{"formula": "antiperovskite Ba3SnO", "sg": "Pm-3m", "xc": "DFT (PBEsol)", "longitudinal wave velocity of the polycrystalline aggregate [km s⁻¹]": 3.704, "shear sound speed (polycrystalline) [km s⁻¹]": 2.215, "elastic Debye temperature θD [K]": 230.4}
{"formula": "ordered Sn0.4Si0.6", "sg": "Imma", "xc": "TM", "remark": "doubtful: it includes the strain energy of another functional's geometry", "formation enthalpy [eV/atom]": 0.15}
{"formula": "TaAl", "sg": "Pm-3m", "xc": "r2SCAN meta-GGA", "ρ [g/cm³]": 10.46, "avg. NN distance rNN [Å]": 2.778, "lattice parameter along the a axis [Å]": 3.208, "average Al-site bond length (8 nearest neighbors) [Å]": 2.778}
{"formula": "TiNi2Pt", "sg": "P4/mmm", "case": "+1.5% biaxial strain in the (001) plane", "xc": "optB88-vdW", "Fermi-surface average of vF [10⁵ m/s]": 1.891}
{"formula": "K3Tl2Br5", "sg": "I4/mmm", "xc": "HSEsol", "theoretical band-gap energy [eV]": 3.32}
{"formula": "PtZn", "sg": "Pmmn", "xc": "r2SCAN meta-GGA", "electronic DOS in a window of about ±0.4 eV centered on the Fermi energy [states/eV per atom]": 0.326}
{"formula": "Fe2Ru9Cu", "sg": "P4/mmm", "xc": "r2SCAN meta-GGA", "remark": "doubtful", "electronic DOS in a window of about ±0.4 eV centered on the Fermi energy [states/eV per atom]": 1.003, "spin polarisation of the electronic states near the Fermi level [%]": -5.26, "largest on-site spin moment [Bohr magnetons]": 2.683}
{"formula": "MgCa2ZnO4", "sg": "Pmm2", "xc": "HSE06+D3(BJ)", "theoretical smallest valence-to-conduction band gap at the same k-point [eV]": 3.357}
{"formula": "Ti4MoN5", "sg": "I4/mmm", "xc": "r2SCAN meta-GGA", "electronic DOS in a window of about ±0.2 eV centered on the Fermi energy [states/eV per atom]": 0.427}
{"formula": "Mo4Cu3", "sg": "Fmmm", "case": "+2.4% uniaxial strain along [001]", "xc": "HISS", "electronic DOS in a window of about ±0.2 eV centered on the Fermi energy [states/eV per atom]": 0.558}
{"formula": "SrAu3", "sg": "R-3m", "xc": "HSE12s", "theoretical band-gap energy [eV]": 0.00}
{"formula": "C4Cl4S3", "sg": "P-1", "xc": "r2SCAN+D3(BJ)", "V/N [Å³ per atom]": 20.7, "experimental value": "volume 21.18 Å³/atom (180 K, diffraction)"}